{"formula": "Zr6CN5", "sg": "C2/m", "xc": "vdW-DF2", "density of states within about 0.4 eV of the Fermi energy [states/eV per atom]": 0.319}
{"formula": "Ge2BiIn3Te8", "sg": "Pm", "xc": "r2SCAN+rVV10", "density of states within about 0.4 eV of the Fermi energy [states/eV per atom]": 0.211}
{"formula": "ZrTiSe2Te2", "sg": "P3m1", "xc": "r2SCAN+D3(BJ)", "volume [Å3/atom]": 26.5}
{"formula": "TiCo5", "sg": "Cm", "case": "under biaxial strain of +0.75% in the (010) plane", "xc": "r2SCAN meta-GGA", "remark": "doubtful", "density of states within about 0.2 eV of the Fermi energy [states/eV per atom]": 0.915, "DOS spin polarization near EF [%]": -42.00, "largest on-site spin moment [Bohr magnetons]": 1.670}
{"formula": "Al6N3P2As", "sg": "Pmm2", "case": "under an applied pressure of 8 GPa", "xc": "r2SCAN meta-GGA", "longest Al–X distance (X = first-shell neighbor) [Å]": 2.338, "(V − V0)/V0 [%]": -5.463}
{"formula": "V3Cr3Ge2", "sg": "R32", "xc": "r2SCAN meta-GGA", "density of states within about 0.2 eV of the Fermi energy [states/eV per atom]": 0.468}
{"formula": "ordered CuCo2Sn0.75Si0.25", "sg": "R-3m", "case": "under an applied pressure of 4 GPa", "xc": "vdW-DF2", "DOS spin polarization near EF [%]": -2.19, "largest on-site spin moment [Bohr magnetons]": 0.130}
{"formula": "2H-AgAlO2", "case": "+6.75% [0001]/[11-20] shear strain", "xc": "HSE06+BSE", "index of refraction n at a wavelength of 589 nm accounting for electron-hole attraction": 2.465}
{"formula": "AuPb", "sg": "P63/mmc", "case": "with the lattice vectors of AuSn", "xc": "PET-OMat-S (machine-learned potential)", "B0 [GPa]": 90}
{"formula": "Zr4NbC5", "sg": "I4/m", "xc": "DFT (PBEsol)", "volume [Å3/atom]": 12.3}
{"formula": "C5H7N11O6", "sg": "P-1", "case": "at 0.5 GPa", "experiment": "C5H7N11O6 (P-1) at ambient pressure: volume = 9.97 Å³/atom (150 K, diffraction)", "xc": "r2SCAN+D3(BJ)", "volume [Å3/atom]": 9.5}
{"formula": "ZrTi3Co2Ni2Ge4", "sg": "Pm", "case": "at 4.5 GPa", "xc": "HSE06 hybrid DFT", "volume [Å3/atom]": 13.6}
{"formula": "BeZn3S2Se2", "sg": "R3m", "xc": "TPSSh", "computed energy band gap [eV]": 2.78}
{"formula": "Hf2TaS5Te", "sg": "P3m1", "xc": "HSE06+D3(BJ)", "remark": "doubtful: it includes the strain energy of another functional's geometry", "formation energy [eV/atom]": -1.45}
{"formula": "TaSe2", "sg": "R-3m", "case": "under biaxial strain of +1.6% in the (0001) plane", "xc": "optB88-vdW", "density of states within about 0.2 eV of the Fermi energy [states/eV per atom]": 0.620, "average Fermi velocity [10⁵ m/s]": 4.384}
{"formula": "EuC2", "sg": "C2/c", "xc": "r2SCAN meta-GGA", "longitudinal sound velocity vl (polycrystalline) [km/s]": 3.962, "S-wave velocity of the polycrystalline material [km/s]": 2.221, "θD from the mean sound velocity [K]": 286.5}
{"formula": "SnGeC4", "sg": "Cm", "xc": "AM05", "volume [Å3/atom]": 12.1}
{"formula": "Y2BiO2", "sg": "I4/mmm", "case": "under an applied pressure of 2.5 GPa", "xc": "DFT-LDA", "volume [Å3/atom]": 18.6}
{"formula": "Tl3NaS2", "sg": "P-4m2", "xc": "HLE16", "me* [m₀]": 0.34}
{"formula": "MgAl2SnO6", "sg": "P-3m1", "xc": "HSE06+D3", "volume [Å3/atom]": 11.2}
{"formula": "ZrSe2", "sg": "R-3m", "xc": "HSE06+D3", "volume [Å3/atom]": 26.7}
{"formula": "Y4Ir7Ge6", "sg": "Im-3m", "experiment": "a = 8.324 Å (U4Re7Si6 type)", "xc": "r2SCAN meta-GGA", "a-axis lattice constant [Å]": 8.360, "crystallographic density Dx [g/cm³]": 12.15, "average nearest-neighbor distance ⟨dNN⟩ [Å]": 2.671}
{"formula": "HgIn4Sb4Se", "sg": "R3m", "case": "+0.8% uniaxial strain along [11-20]", "xc": "r2SCAN meta-GGA", "mean transverse normal strain [%]": -0.239}
{"formula": "Te3Se4", "sg": "C2/m", "xc": "r2SCAN+D3(BJ)", "volume [Å3/atom]": 30.0}